Computed values

[PET-MAD-S 1.6 (machine-learned potential)] orthorhombic PbRh2Sn3 [Fmm2, no. 42], 12 GPa: atomic volume = 18 Å³ per atom
[PBEsol] orthorhombic Ag3CuPd2Sn2 [Amm2, no. 38] (remark: without LO-TO splitting): highest Γ-point phonon frequency = 187 1/cm
[MACE-MPA-0 (machine-learned potential)] tetragonal GaPd4Sc2Zn [P4/mmm, no. 123]: ΔHf = -0.8 eV atom⁻¹
[r²SCAN] tetragonal zinc oxide [I4/m, no. 87]: atomic volume = 14 Å³ per atom [observed: ZnO (P63mc): volume = 11.90 Å³/atom (293 K, diffraction)]
[PBEsol] cubic cuprous oxide [Pn-3m, no. 224] (remark: without LO-TO splitting): highest Γ-point phonon frequency = 651 1/cm [observed: highest zone-centre phonon = 79 meV (Γ4- (Γ15-) mode)]
[HSE06] orthorhombic Rh3Ru [Cmmm, no. 65]: atomic volume = 13 Å³ per atom
[r²SCAN] ZnSeF [C2], +2.4% biaxial strain in the (001) plane (remark: without LO-TO splitting): highest Γ-point phonon frequency = 505 1/cm
[PET-OMat-S (machine-learned potential)] tetragonal Al2Cu2IrMo2Ni [P-4m2, no. 115] (remark: doubtful: it relaxed to a cell whose proportions differ from the given one's by over 8%): elastic modulus C44 = 74.04 GPa, Hill-averaged Poisson ratio = 0.372, speed of sound (longitudinal, polycrystalline) = 5.186 km/s, polycrystalline transverse sound velocity = 2.342 km/s, Debye temperature (elastic) = 328.8 K
[optB88-vdW] rhombohedral CoLa2Sn [R3m, no. 160], biaxially strained by +1.6% in the (11-20) plane: atomic volume = 26 Å³ per atom
[r²SCAN] orthorhombic In2O5Sn [Cmcm, no. 63]: electron band mass = 0.23 m_0
[r²SCAN+SOC] monoclinic TaVW2 [P2/m, no. 10], in the unit cell of TaNbW2: calculated band-gap energy = 0.0 eV
[PET-MAD-S 1.6 (machine-learned potential)] monoclinic AgLa2Rh2 [P2/m, no. 10], biaxially strained by +2.4% in the (001) plane: atomic volume = 24 Å³ per atom